Simulation summary

compound; space group; case; functional; result; measured
trigonal WMo2ReS8; No. 156; -; PBE+D3(BJ); average volume per atom 17.2 Å³ per atom; -
hcp Ni; -; -; DFT (LDA); average volume per atom 10.1 Å³ per atom; Ni (Fm-3m): volume 10.94 Å³/atom (diffraction)
monoclinic Sn4S5Se3; No. 8; Cm-ordered, unlike-pair fraction 46%; PBE+D3(BJ); formation enthalpy -0.46 eV/atom; -
rutile HfO2; -; -; HSE06@PBE; theoretical energy gap 5.84 eV; HfO2 (P21/c): band gap 5.9 eV